Computed values

PbLa2Te4 [I-42d, No. 122] by hybrid DFT (HSE06) -> computed min. direct gap 1.79 eV, computed E_gap with SO coupling 1.30 eV
tellurobismuthite (Bi2Te3) by hybrid DFT (HSE06) -> computed min. direct gap 0.70 eV; vs measured: smallest direct gap 0.18 eV
BaSr2CoO5 [I4/mcm, No. 140] by hybrid DFT (HSE06) -> computed min. direct gap 1.98 eV, density 5.41 g cm⁻³, energy relative to competing phases -5 meV per atom
Ag4P2S7 [C2/c] by hybrid DFT (HSE06) -> computed min. direct gap 2.97 eV, computed E_gap with SO coupling 2.90 eV
MgHgO2 [R-3m] by DFT (r2SCAN) -> computed min. direct gap 2.83 eV
Ca2Ni3O8 [C2/m, No. 12] by hybrid DFT (HSE06) -> computed min. direct gap 2.70 eV
KIn5Se8 [C2/m, No. 12] by hybrid DFT (HSE06) -> computed min. direct gap 1.55 eV, computed E_gap with SO coupling 1.42 eV
KSrBiWO6 [P4_2/nnm, No. 134] by hybrid DFT (HSE06) -> computed min. direct gap 2.82 eV
Ga4Al2O9 [C2/m, No. 12] by hybrid DFT (HSE06) -> computed min. direct gap 4.83 eV, computed E_gap with SO coupling 4.79 eV, density 5.24 g cm⁻³, energy relative to competing phases 2 meV per atom
pyrochlore Gd2Hf2O7 by hybrid DFT (HSE06) -> computed min. direct gap 5.04 eV, computed E_gap with SO coupling 4.97 eV
alpha-LaB3O6 by hybrid DFT (HSE06) -> computed min. direct gap 7.34 eV, density 4.20 g cm⁻³, energy relative to competing phases 8 meV per atom; vs measured: density 4.2 g/cm³ (single crystal, X-ray density, X-ray diffraction)
AgMgGaTe3 [Cc, No. 9] by hybrid DFT (HSE06) -> computed min. direct gap 1.63 eV, computed E_gap with SO coupling 1.45 eV
ruarsite (RuAsS) [P2_1/c, No. 14] by hybrid DFT (HSE06) -> computed min. direct gap 1.94 eV, computed E_gap with SO coupling 1.56 eV; vs measured: optical gap 1.2 eV (arsenopyrite type, 298 K, approximate, diffuse reflectance)
Mg2CdO3 [P-3m1, No. 164] by hybrid DFT (HSE06) -> computed min. direct gap 3.87 eV, computed E_gap with SO coupling 3.70 eV
Na2HgSiTe4 [I-4, No. 82] by hybrid DFT (HSE06) -> computed min. direct gap 2.14 eV, computed E_gap with SO coupling 1.95 eV
ZnGa2GeN4 [Pmn21] by HSE06+D3 -> computed min. direct gap 3.41 eV, computed E_gap with SO coupling 3.41 eV, density 6.23 g cm⁻³, energy relative to competing phases -1 meV per atom; vs measured: ZnGa2GeN4 (alloy, P63mc): band gap 3.02 eV